At the PBE level, the LiAlO<sub>2</sub> (001) surface (P4<sub>1</sub>2<sub>1</sub>2) (9.4 Å film) shows an ionization energy of 6.29 eV.
According to r2SCAN, the KYS<sub>2</sub> (11-20) surface (R-3m) (8.1 Å film) has an ionization energy of 4.90 eV.
At the PBE level, a sheet of Hf2TiS6 shows an ionization energy of 6.22 eV.
At the HSE06@PBE level, the Cd<sub>2</sub>PI (11-20) surface (P3m1) (4.3 Å film) shows an ionization energy of 6.16 eV.
At the PBE+D3 level, the CaCdF<sub>4</sub> (100) surface (Pmmn) (3.9 Å film) shows an ionization energy of 7.45 eV.
According to vdW-DF-C09, the AlN (11-20) surface (7.8 Å film) has an ionization energy of 5.77 eV. As measured, AlN (P63mc) has an ionisation energy of 9.5 eV (air-exposed epitaxial film, unchanged after sputter and anneal, synchrotron ARUPS).
According to LDA, a freestanding sheet of MoSeTe (C2/m) (1 layer) has an ionization energy of 5.22 eV.
At the LDA level, a freestanding sheet of BN (P-6m2) (3 layers) shows an ionization energy of 6.06 eV.
According to HSE06, a substitutional Mo impurity at the W site in a sheet of WTe<sub>2</sub> (1 in 12) has an ionization energy of 5.05 eV.
According to PBEsol, the zinc-blende CdSe (110) surface (F-43m) (6.4 Å film) has an ionization energy of 5.62 eV. Measurements on CdSe (phase not stated) find an ionisation energy of 6.62 eV (single crystal, (110) face, 1x1 surface).
According to HSE06@PBE, a sheet of alpha-SnSe (Pnma) (3 layers) has an ionization energy of 4.64 eV. Experiment gives SnSe (orthorhombic (GeS-type, Pnma)) an ionisation energy of 4.92 eV ((100) face, XPS secondary cut-off).
According to LDA, the (11-20) surface of Al5PAs3Sb (R3m) (8.2 Å film) has an ionization energy of 5.37 eV.
According to HSEsol, a freestanding sheet of Janus SnSSe (4 layers) (remark: doubtful: the run may have ended in a false, metastable or unconverged electronic or spin state) has an ionization energy of 6.82 eV.
According to HSE06, the (010) surface of ZrO2 (Pnma) (8.0 Å film) has an ionization energy of 8.32 eV.
At the PBEsol level, the Au<sub>2</sub>O<sub>3</sub> (010) surface (Fdd2) (12.8 Å film) shows an ionization energy of 6.56 eV.
According to LDA, the ordered PbS<sub>0.5</sub>Se<sub>0.5</sub> (100) surface (P4/nmm) (4.2 Å film) has an ionization energy of 5.05 eV.
According to HSE06, a sheet of MnPtS4 (P2/m) (1 layer) has an ionization energy of 6.47 eV.
According to LDA, the LiZnSb (11-20) surface (P6<sub>3</sub>mc) (8.7 Å film) has an ionization energy of 4.21 eV.
According to rev-vdW-DF2, the In<sub>3</sub>GaAlP<sub>5</sub> (010) surface (Imm2) (6.0 Å film) has an ionization energy of 5.40 eV.
According to r²SCAN+D4, a freestanding sheet of BiSbSe<sub>2</sub>Te (R3m) (2 layers) (remark: doubtful) has an ionization energy of 5.44 eV.
At the LDA level, a freestanding sheet of Ge<sub>2</sub>Bi<sub>3</sub>SbTe<sub>8</sub> (Pm) (1 layer) shows an ionization energy of 5.36 eV.
At the r2SCAN level, the CdHgZn<sub>3</sub>S<sub>5</sub> (11-20) surface (R3m) (7.8 Å film) shows an ionization energy of 6.21 eV.
According to PBE0@PBE, the (010) surface of In2O3 (Pbcn) (11.0 Å film) has an ionization energy of 8.05 eV. Experiment gives In2O3 (Ia-3) an ionisation energy of 8.15 eV.
At the PBE+D3 level, a freestanding sheet of ordered GaSe<sub>0.5</sub>S<sub>0.5</sub> (Cm) (4 layers) (remark: doubtful) shows an ionization energy of 5.06 eV.
According to r²SCAN+rVV10, a freestanding sheet of α-PbO (5 layers) has an ionization energy of 4.30 eV.
At the LDA level, the (110) surface of Pb2TeS (P4/mmm) (9.4 Å film) shows an ionization energy of 4.48 eV.
According to r2SCAN, the MgSiO<sub>3</sub> (11-20) surface (R3c) (4.8 Å film) has an ionization energy of 6.55 eV.
At the HSE06+D3(BJ) level, the α-quartz SiO<sub>2</sub> (0001) surface (P3<sub>1</sub>21) (12.7 Å film) shows an ionization energy of 9.59 eV. Experiment gives SiO2 (amorphous) an ionisation energy of 9.4 eV.
At the HSE06 level, a neutral Zr-on-Hf antisite (next to 5 S and 1 Se) in a sheet of Hf<sub>2</sub>ZrS<sub>3</sub>Se<sub>3</sub> (27-atom cell) shows an ionization energy of 6.26 eV.
According to PBEsol, the Mg<sub>2</sub>AsI (11-20) surface (R3m) (4.4 Å film) has an ionization energy of 5.28 eV.
According to revPBE, the InGaNAs (11-20) surface (P3m1) (3.7 Å film) has an ionization energy of 4.91 eV.
At the PBE+D3(BJ) level, the CdZn<sub>2</sub>Se<sub>3</sub> (11-20) surface (P3m1) (8.3 Å film) shows an ionization energy of 5.77 eV.